Calculated properties

HSE06 predicts that ZrPt3Si2 [P6/mmm] (with the lattice vectors of ZrCo3Si2) has a calculated band gap of 0.00 eV.
r2SCANh gives Be3Zn2SeTe4 [R3m] (uniaxial [11-20] strain of -2.25%) a calculated band gap of 2.15 eV.
Measurements on unstrained B (phase not stated) find a band gap of 1.5 eV (0 K). PBEsol gives alpha-boron [R-3m] ((0001) in-plane biaxial strain of -1.2%) a calculated band gap of 1.12 eV.
Experiment gives PbSbO2I (alloy, I4/mmm) a band gap of 2.48 eV (UV/Vis diffuse reflectance). PBEsol gives PbSbO2I [I4mm] a calculated band gap of 1.37 eV.
PBEsol gives Sr2Mg2SiGe [P4mm] (-0.75% uniaxial strain along [110]) a calculated band gap of 0.00 eV.
HSE06 predicts that half-Heusler HfIrAs has a calculated band gap of 0.24 eV.
HSE03 gives TiNi2Al3 [P-3m1] a calculated band gap of 0.00 eV.
LDA predicts that CsRb2I3 [P-3m1] has a calculated band gap of 3.45 eV.
HSE06 gives NaIBr2 [P63/mmc] a calculated band gap of 2.36 eV.
DD-RSH-CAM predicts that Rb2MgC2O6 [R-3m] has a calculated band gap of 9.34 eV.
HSE06 predicts that CaRu2Sb2 [I4/mmm] (on the lattice of LaRu2Sb2) has a calculated band gap of 0.00 eV.
PBEsol+SOC predicts that CoAuCu [P3m1] has a calculated band gap of 0.00 eV.
LDA gives Au2CaGeSe2Te2 [C2] (remark: doubtful: the cells may differ in a second way, such as a distortion that only some of them made, so their differences needn't come from the stated change) a calculated band gap of 1.16 eV.
HSE06 predicts that Al4GaSb4As [Imm2] has a calculated band gap of 1.28 eV.
HSE06 predicts that BaZn2O3 [Immm] has a calculated band gap of 3.14 eV.
Experimentally, unstrained WP2 (Cmc21) has a band gap of 0 eV (a metal, no gap). HSE06 predicts that tungsten diphosphide (WP2) [Cmc21] (applied [010]–[100] shear of +2.25%) has a calculated band gap of 0.00 eV.